Formula, Symmetry, System, Theory, Cell volume per atom [Å³ per atom], experimental value
FeCoSi₄, "R3̄m, no. 166", +2.4% uniaxial strain parallel to [11̄00], PET-OMat-S (machine-learned potential), 13.1, -
YbMg2, P63/mmc, -, DFT-PBEsol, 27.2, volume 28.33 Å³/atom (diffraction)
La₃Tl, "Pm3̄m, no. 221", +1.2% biaxial strain parallel to (001), DFT-r2SCAN, 32.9, unstrained La3Tl (Pm-3m): volume 33.75 Å³/atom (diffraction)
Mn₂SeTe, "P6̄m2, no. 187", -3.6% uniaxial strain parallel to [0001], DFT-PBEsol, 19.2, -
K₂HF, "P4/mmm, no. 123", -, PET-MAD-S 1.6 (machine-learned potential), 20.1, -
TaSbO5, Pm, -1.5% biaxial strain in the (001) plane, SevenNet-l3i5 (machine-learned potential), 13.8, -
SnCuO₂, "P4mm, no. 99", -, r2SCAN+D3(BJ), 15.8, -
MgZnO₂, "R3m, no. 160", -2% biaxial strain parallel to (101̄0), rigid-ion Morse (force field), 11.7, -